Computed values

Rb2K2Mg2SnSi (space group Amm2, no. 38)
functional: GGA-PBEsol
E_f: -0.05 eV per atom

NiPd2Fe (space group P4/mmm, no. 123), (001) biaxial strain, ε_∥ = +2%, ε_⊥ = 0
functional: GGA-PBEsol
net spin moment: 1.14 μB/atom

Ag3AsS4 (space group I-42m, no. 121)
functional: r²SCAN
average electron effective mass: 0.15 m_e

BaCaBiF (space group P4/nmm, no. 129)
functional: revTPSS
remark: doubtful: it includes the strain energy of another functional's geometry
E_f: -2.00 eV per atom

PtPd2Al (space group P4/mmm, no. 123)
functional: r²SCAN
C13: 175.4 GPa
C33: 265.8 GPa
C44: 100.1 GPa
Hill-averaged Poisson ratio: 0.346
longitudinal sound speed in the polycrystalline material: 4.905 km s⁻¹
transverse elastic wave velocity in the polycrystal: 2.378 km s⁻¹

Co4Rh (space group I4/m, no. 87), pressure: 4 GPa
functional: r²SCAN
calculated electronic band gap: 0.00 eV

alpha-MoB
functional: HSEsol
N(E) within ~0.2 eV of E_F: 0.265 states/eV per atom

BeO (space group P42/mnm), +3% biaxial strain in the (100) plane
functional: r²SCAN
mean atomic volume: 7.4 Å^3/atom
observed: unstrained BeO (P42/mnm): volume 6.97 Å³/atom (diffraction)

NbSnPtSe6 (space group R3, no. 146), lattice parameters set to NbSnPtS6 values
functional: HSE06
calculated electronic band gap: 0.00 eV

Cd3MgS2Te2 (space group Pmm2, no. 25), under biaxial strain of +1.6% in the (100) plane
functional: HSE06
calculated minimum direct band gap: 1.619 eV

Cd7ZnSeTe7 (space group R3m), +2% biaxial strain in the (0001) plane
functional: HSE06
calculated electronic band gap: 1.22 eV

Nb5Mo4Fe (space group P4/mmm, no. 123)
functional: SevenNet-l3i5 (machine-learned potential)
remark: without LO-TO splitting
highest-frequency Γ mode without LO–TO splitting: 196 cm-1

NbMnPd6 (space group P4/mmm)
functional: r²SCAN
net spin moment: 0.58 μB/atom

fcc Au
functional: HSEsol
calculated electronic band gap: 0.00 eV
observed: band gap 0 eV (a metal, no gap)

Zr3Co2Ga3 (space group P-62m)
functional: PET-OMat-S (machine-learned potential)
mean atomic volume: 16.9 Å^3/atom

C32H34N2O2Te2 (space group P-1, no. 2)
functional: LDA
remark: doubtful: it includes the strain energy of another functional's geometry
E_f: -0.12 eV per atom